Calculated properties

crystal; space group; case; functional; remark; result; experimental value
Mg4SSe3; Pm; Sb replacing S (Sb_S), 1 in 4; DFT (PBEsol); -; "unit cell dimension a 6.693 Å; lattice constant b 4.228 Å; unit cell dimension c 7.308 Å; ⟨d⟩ from the doped site to its 4 NNs 2.777 Å; per-atom volume change ΔV/V0 2.618 %"; -
3R-ZnIn2S4; -; -; r2SCAN+D3(BJ); -; E_f -0.81 eV per atom; -
rocksalt YN(001) surface; -; 9.7 Å film; BLYP; doubtful: it includes the strain energy of another functional's geometry; γ_surf 0.85 J m⁻²; -
strontiofluorite (SrF2); -; (111)-oriented surface, 10.0 Å film; HSEsol; -; E_vac − E_CBM 1.09 eV; -
NbSiC2(10-10) surface; P63mc; 5.5 Å film; DFT-LDA; -; "mean nearest-neighbor separation 1.871 Å; separation of the film's two opposite outermost atomic planes 5.136 Å; shortest nearest-neighbor distance 1.800 Å"; -
wurtzite GaAs(10-10) surface; -; 3.5 Å film; GLLB-SC; -; calculated Eg^dir 2.935 eV; bulk GaAs (zincblende, F-43m): band gap 1.43 eV
Pt3Se4S2; R3; -; DFT (PBEsol); -; volume per atom 19.1 Å³ per atom; -
CdZnO2(11-20) surface; P3m1; 5.2 Å film; DFT (PBE); -; γ_surf 0.68 J m⁻²; -
CuPt-type PtAg(10-10) surface; -; 5.7 Å film; DFT (PBE); -; electronic density of states near the Fermi level (within about 0.2 eV) 0.675 states/eV per atom; -
Mn3PdTe4; C2/m; Li replacing Mn (Li_Mn) (next to 2 Mn and 6 Te), 1 in 12; DFT (PBE); -; "electronic density of states near the Fermi level (within about 0.4 eV) 0.498 states/eV per atom; spin polarization near EF 15.33 %; net spin magnetic moment per cell 18.55 μB; largest atomic spin magnetic moment 3.883 μB"; -
HgZn5S5Te; P3m1; neutral vacancy on the S sublattice (V_S) (site 1 of 5), 36-atom cell; DFT (PBE); -; "avg. 1NN radial relaxation around the defect (+ outward, − inward) -0.034 Å; largest displacement of a host atom 0.772 Å"; -
MgHgI4; P21/m; sheet, 1 layer; DFT-LDA; -; electron band mass 0.54 m₀; -
α-SnSe; Pnma; sheet, 2 layers; LDA (VWN); -; calculated Eg^dir 0.911 eV; bulk SnSe (orthorhombic layered Pmcn, Pnma): smallest direct gap 1.05 eV (300 K, polarised white-light reflection/transmission)
NiCu(100) surface; C2/m; 6.2 Å film; DFT (PBEsol); -; net magnetic moment μ 0.22 μ_B/atom; -
Ba3SrS4; Pm-3m; La replacing Sr (La_Sr), 1 in 4; WC; -; "calculated widest gap in the density of states around EF 2.059 eV; calculated HOMO-LUMO gap 0.000 eV"; -
HfTiB2; P21/m; neutral native B interstitial (B_i), 32-atom cell, from the pure elements; SevenNet-l3i5 (machine-learned potential); -; E_form 0.60 eV; -
K2SbNbO6; Amm2; N replacing O (N_O) (next to 2 Nb), 16.7% N; DFT-LDA; -; "net spin magnetic moment per cell 1 μB; largest atomic spin magnetic moment 0.575 μB"; -
Te; -; (0001) film, about 12 Å thick; r2SCAN+D3(BJ); -; calculated Eg^dir 0.625 eV; -
InGaAl4N6; Cm; neutral vacancy on the Al sublattice (V_Al) (site 2 of 4), 36-atom cell; DFT (PBEsol); -; "avg. 1NN radial relaxation around the defect (+ outward, − inward) 0.221 Å; largest displacement of a host atom 0.297 Å"; -
CoCu; P-6m2; (11-20) surface, 6.1 Å film; DFT (PBE); -; workfunction 4.15 eV; -
ZrN; P-3m1; S replacing N (S_N), 1 in 18; DFT-LDA; doubtful: it includes the strain energy of another functional's geometry; energy of substitution 1.77 eV; -
InBr; Cmcm; Pb replacing In (Pb_In), 1 in 12; DFT-LDA; -; "calculated widest gap in the density of states around EF 0.631 eV; calculated HOMO-LUMO gap 0.000 eV"; undoped InBr (Cmcm): band gap 2.13 eV (single crystal, 2 K, wavelength-modulated absorption)
Cd3S2Te(11-20) surface; P-3m1; 8.0 Å film; r2SCAN meta-GGA; -; VBM depth below vacuum 5.27 eV; -
Hf2SnGeO8; Cmmm; -; HSE06@PBE; -; "calculated widest gap in the density of states around EF 3.815 eV; calculated HOMO-LUMO gap 3.815 eV"; -